paraelectric barium aluminate (+3.6% shear deformation between [11̄00] and [0001]) was studied in r²SCAN, where its mean distance to the nearest neighbour equals 1.891 Å, its shortest distance from Ba to its first shell of neighbours equals 2.750 Å and its longest distance from Ba to its first shell of neighbours equals 3.166 Å. rhombohedral Mg₂RhAl₃ (R3̄m) was studied in vdW-DF3-opt2, where its volume equals 16.7 Å³ per atom. Ba3SrTa2S9 (P-3m1) was studied in GGA-PBEsol (remark: without LO-TO splitting), where its highest zone-center phonon equals 449 cm⁻¹. monoclinic NiPtAg₂O₄ (P2/m) (+3% strain along the [010] axis, no transverse cell relaxation) was studied in r²SCAN (remark: without LO-TO splitting), where its highest zone-center phonon equals 672 cm⁻¹. Within GGA-PBEsol, monoclinic CdY₄Se₇ (Cm) is found to have a transverse speed of sound in a polycrystal of 2.285 km/s and an elastic Debye temperature of 261.0 K. Within DD-r2SCANH, cubic TiAuGa (F4̄3m) (same cell size and shape as HfAuGa) is found to have a calculated smallest direct gap of 1.164 eV. tetragonal LuZrGe (P4/nmm) (same cell size and shape as ScZrGe) was studied in GGA-PBEsol, where its resistivity times mean free path, ρλ (along c) equals 23.70 10⁻¹⁶ Ω m². rhombohedral ZnIn₄P₄Se (R3m) was studied in GGA-PBEsol, where its hole mass (harmonic mean over directions) equals 0.143 m_e. Within GGA-PBEsol, monoclinic TiSi₂O₆ (C2) is found to have a formation energy of -2.93 eV per atom. tetragonal Sc₇AlN₈ (I4/mmm) was studied in r²SCAN, where its hole mass (harmonic mean over directions) equals 0.360 m_e. tetragonal ZrTiAu (I4mm) was studied in LDA, where its elastic constant C13 equals 137.2 GPa, its elastic constant C33 equals 192.7 GPa, its elastic constant C44 equals 81.64 GPa, its Poisson's ratio (Hill average) equals 0.340, its longitudinal speed of sound in a polycrystal equals 4.686 km/s and its transverse speed of sound in a polycrystal equals 2.306 km/s. Experimentally, SiC (P63mc) has a volume of 10.34 Å³/atom (8-layer polytype, diffraction). 8H-silicon carbide (P6₃mc) was studied in GGA-PBEsol, where its volume equals 10.3 Å³ per atom. Experimentally, unstrained GaS (P63/mmc) has a volume of 21.57 Å³/atom (diffraction). orthorhombic gallium(II) sulfide (Pnnm) (uniaxial strain ε = +1% along [100]) was studied in GGA-PBEsol, where its volume equals 22.1 Å³ per atom. Within PET-OMat-S (machine-learned potential), trigonal Ca₃S₂Te (P3̄m1) ((0001) biaxial strain, ε = -1.5%) (remark: without LO-TO splitting) is found to have a highest zone-center phonon of 293 cm⁻¹. Within GAM, Heusler TiPd₂In is found to have a volume of 17.2 Å³ per atom. Within r²SCAN, orthorhombic SnSiO₄ (P222₁) is found to have a volume of 17.7 Å³ per atom.